First-principles data

Compound & Symmetry & Case & measured & Method & Remark & Magnetization M [Bohr magnetons per atom] \\
\hline
Fe$_2$CuPt$_3$Ni$_2$ & Pmmm, No. 47 & - & - & rVV10 & not the ground state & 1.03 \\
La$_2$NiSnO$_6$ & P2$_1$/c, No. 14 & (001) biaxial strain, ε = +1.5% & - & r2SCANh & - & 0.20 \\
FeB-type manganese monoboride & - & - & saturation moment per atom 0.96 μB (0 K) & GGA-PBE & - & 0.93 \\
Cs3Mg2NiF9 & P63/mmc & - & - & r²SCAN & - & 0.13 \\
Mn$_2$RhGa & P4/mmm, No. 123 & - & - & LDA & - & 1.78 \\
CaGd$_3$Pt$_2$Si$_6$ & P6/mmm, No. 191 & - & - & PBE+U & - & 1.84 \\
Pt$_3$Fe & Pm-3m, No. 221 & fixed Pt$_3$Sn cell & unstrained Pt3Fe (disordered, Fm-3m): saturation moment per atom 1 μB (disordered by plastic deformation, 24.9 at.% Fe) & GGA-PBE & - & 1.12 \\
Fe2Co3Pt3 & P-4m2 & - & - & GGA-PBEsol & - & 1.48 \\
Li$_4$V$_3$GaO$_8$ & C2/m, No. 12 & - & - & r²SCAN & - & 0.12 \\
CrSBr (chromium sulfide bromide) & Pmmn, No. 59 & at 4 GPa & CrSBr (orthorhombic layered van der Waals, Pmmn) at ambient pressure: saturation moment per atom 0.9167 μB (single crystal, in a saturating field, magnetization) & HSEsol & - & 1.00 \\
VSnSe$_4$ & P-3m1, No. 164 & -2% strain applied along the [11-20] axis & - & PBE+D3(BJ) & - & 0.19 \\
CaMnBi$_2$ & I-4m2, No. 119 & +3% strain applied along the [100] axis & - & GGA-PBE & - & 0.00 \\
Heusler MnCo$_2$Ga & - & - & saturation moment per atom 0.975 μB (L2_1 full Heusler, single crystal, 50 K, vibrating sample magnetometry) & PW91 & - & 1.02 \\
Co3Cu5 & P2/m & - & - & revTPSS & - & 0.63 \\
SrPdCoBi$_2$ & P2$_1$/m, No. 11 & - & - & GGA-PBE & - & 0.30 \\
Sr2MnO3Cl & P4/nmm & spins ferromagnetic & - & LDA & - & 0.57 \\